At the LAK level, B2 YIr shows a spin moment of Ir of 0.60 μB. Experimentally, AgAlSe2 (I-42d) has a volume of 23.83 Å³/atom (diffraction). At the rev-vdW-DF2 level, chalcopyrite AgAlSe$_{2}$ shows a volume of 25 Å³ per atom. In the lab, SrMg3SiN4 (I41/a) shows a = 11.495, c = 13.512 Å (293 K, diffraction). According to PBE0, SrMg$_{3}$SiN$_{4}$ [#88] has a lattice constant a of 11.504 Å and a lattice constant c of 13.517 Å. At the BLYP level, Bi$_{2}$Fe$_{4}$O$_{9}$ [#55] shows a formation energy of -1.4 eV per atom. When PbFeO(BO3) (Pnma) is measured, the volume is 12.43 Å³/atom (diffraction). According to optB88-vdW, PbFeO(BO3) [Pnma] has a volume of 12 Å³ per atom. At the an optimally tuned hybrid with spin-orbit coupling level, CsVO$_{3}$ [#57] (single point on the r2SCAN geometry) shows a calculated least direct gap of 5.73 eV. Experimentally, Pd2Ge (P-62m) has a = 6.712, c = 3.408 Å (Fe2P type). According to PBEsol, hexagonal Pd2Ge [P-62m] has a lattice constant a of 6.714 Å and a lattice constant c of 3.389 Å. When EuTe (phase not stated) is measured, the zone-centre LO phonon is 145 cm⁻¹ (1.8 K, resonant Raman scattering). At the vdW-DF2 level, rock-salt EuTe [Fm-3m] (remark: the same as without the splitting, since it is a metal in vdW-DF2) shows a highest phonon at Γ with LO-TO splitting of 96.1 cm⁻¹. At the r2SCAN level, LiGdF4 [I41/a] shows an elastic constant C33 of 163 GPa and an elastic constant C44 of 38.5 GPa. As measured, Ti2Ag (I4/mmm) has a = 2.95 Å (MoSi2 type (C11b)). According to optB88-vdW, Ti2Ag [I4/mmm] has a lattice constant a of 2.924 Å and a lattice constant c of 12.016 Å. Experimentally, MgS (F-43m) has a = 5.62 Å (zincblende). At the RPBE level, zinc blende MgS shows a lattice constant a of 5.756 Å. According to PBE, ICl [#14] (remark: it relaxed far from the starting structure) has a calculated least direct gap of 2.05 eV.